Calculated properties

tetragonal IrSn<sub>4</sub> (space group No. 142) was studied in r2SCAN, where its volume equals 23.2 Å^3/atom. Experiment gives IrSn4 (I41/acd) a volume of 22.66 Å³/atom (diffraction).
orthorhombic NiPd<sub>6</sub>Cu<sub>5</sub> (space group No. 65) was studied in r2SCAN, where its volume equals 13.2 Å^3/atom.
Within r2SCAN, hexagonal Zr<sub>5</sub>ZnGe<sub>3</sub> (space group No. 193) is found to have a volume of 18.9 Å^3/atom.
CuZnAl4 (space group I41/amd) was studied in r2SCAN, where its volume equals 16.4 Å^3/atom.
Within r2SCAN, orthorhombic Pd<sub>6</sub>CuIn<sub>5</sub> (space group No. 71) is found to have a volume of 16.7 Å^3/atom.
monoclinic Ba<sub>3</sub>MgAg<sub>3</sub> (space group No. 12) was studied in r2SCAN, where its volume equals 34.4 Å^3/atom.
orthorhombic Ca<sub>6</sub>Ag<sub>5</sub>Sb (space group No. 71) was studied in r2SCAN, where its volume equals 25.6 Å^3/atom.
Within r2SCAN, PdIr2S4 (space group Pnma) is found to have a volume of 17.3 Å^3/atom.
Mg6PdCu (space group I4/mmm) was studied in r2SCAN, where its volume equals 18.8 Å^3/atom.
monoclinic Fr<sub>2</sub>TlBiCl<sub>6</sub> (space group No. 14) was studied in r2SCAN+rVV10, where its volume equals 36.1 Å^3/atom.
Within r2SCAN+rVV10, rhombohedral Na<sub>3</sub>Pu<sub>3</sub>SbSe<sub>8</sub> (space group No. 166) is found to have a volume of 27.4 Å^3/atom.
Within r2SCAN, orthorhombic PdAgAu<sub>6</sub> (space group No. 38) is found to have a volume of 17.2 Å^3/atom.